compound & symmetry & system & functional & remark & result \\
\hline
rhombohedral Zn16PdY2(0001) slab & R3m & - & r2SCAN & on the YZn3 side of (0001), C next to Y, H to Y and Zn & barrier to splitting adsorbed CH4 in r2SCAN 1.30 eV; barrier to splitting gaseous CH4 in r2SCAN 1.093 eV; transition-state energy for splitting CH4 in r2SCAN 1.09 eV \\
tetragonal AlAuTi2(213) slab & I4/mmm & - & r2SCAN & - & work function 4.00 eV \\
hexagonal Zn3Pd5Sr4 & P-6m2 & C_i & r2SCAN & with one Pd atom pushed out of its site, with the framework broken & binding energy of one added C atom -1.97 eV \\
cubic SnMn3C & Pm-3m & - & r2SCAN & - & density 7.13 g/cm³; energy above competing phases -28 meV/atom; cohesive energy 4.19 eV/atom; states at Fermi level 0.76 per eV per atom \\
monoclinic TiPbO4(012) slab & P2/c & - & r2SCAN & - & surface energy 1.29 J/m2 \\
Ag2NiF4 & Pbam & (111) surface & r2SCAN & - & surface energy 0.55 J/m2 \\
Ir2Zn5 & C2/c & - & r2SCAN & - & energy of formation -0.24 eV/atom \\
monoclinic V7Ga8SbO24 & C2/m & - & r²SCAN+U & the magnetic order is undecided & largest atomic moment 2.25 μB; magnetisation 0.17 T; size of the spin polarisation at Fermi level 100 %; lead of parallel spins over the best other order -8 meV per magnetic atom \\
cubic In4GeS4(110) slab & Pa-3 & - & r2SCAN & - & surface energy 0.66 J/m2 \\
trigonal Ti16H & P-3m1 & non-spin-polarized & r2SCAN & - & energy of formation -0.02 eV/atom \\
Ni3InGa2 & P6/mmm & (0001) surface, no spin & r2SCAN & - & surface energy 1.48 J/m2 \\
monoclinic SnZnAg2SeS3 & Cm & - & r2SCAN & - & energy of formation -0.46 eV/atom \\
monoclinic OsSn3Hf12O32 & C2 & - & r2SCAN & the magnetic order is undecided & largest atomic moment 0.99 μB; magnetisation 0.04 T; lead of parallel spins over the best other order 0.0 meV per magnetic atom \\
orthorhombic Al2CaSe4 & Cccm & - & an estimate of Ce³⁺'s light (r²SCAN+U ΔSCF and a learned potential's force constants) & - & estimated Stokes shift of Ce³⁺ 0.07 eV; estimated width of each of Ce³⁺'s two emission bands at 300 K 100 meV \\
RhCuGa2 & Cmme & (110) surface & RPBE & on (110), next to Cu, Ga and Rh & barrier to splitting gaseous N2 in RPBE 3.94 eV; energy of N2's fragments side by side in RPBE 3.23 eV; transition-state energy for splitting N2 in RPBE 3.937 eV \\
monoclinic CeBa2Li2O5 & C2/m & - & HSE06 & - & calculated band gap 4.22 eV \\
MnCN2 & R-3m & - & r²SCAN+rVV10 & - & energy of formation -0.34 eV/atom \\
monoclinic AlAg4F7(100) slab & C2/m & - & r²SCAN+rVV10 & from the mean of two faces 0.7 eV apart & semilocal electron affinity 5.34 eV; semilocal ionisation energy 6.26 eV \\
rhombohedral Zn17Lu2(0001) slab & R-3m & - & r2SCAN & on the LuZn3 side of (0001), next to Lu and Zn & barrier to splitting adsorbed N2 in r2SCAN 1.12 eV; barrier to splitting gaseous N2 in r2SCAN 0.61 eV; energy of N2's fragments side by side in r2SCAN -1.11 eV; transition-state energy for splitting N2 in r2SCAN 0.612 eV \\
cubic Dy3Sb5O12 & I-43m & - & r2SCAN & - & bulk modulus 74 GPa \\
MgNi3Rh3P4 & P-6m2 & - & PBEsol & - & net moment 0.00 μB/atom \\
tetragonal AuCu2AsTe4 & I-42m & - & r²SCAN+rVV10 & - & net moment 0.00 μB/atom \\
tetragonal MgP2 & P43212 & - & r2SCAN & - & volume 23.1 Å³/atom \\
Hf3Pd3Al2 & Cmcm & - & r2SCAN & - & volume 17.8 Å³/atom \\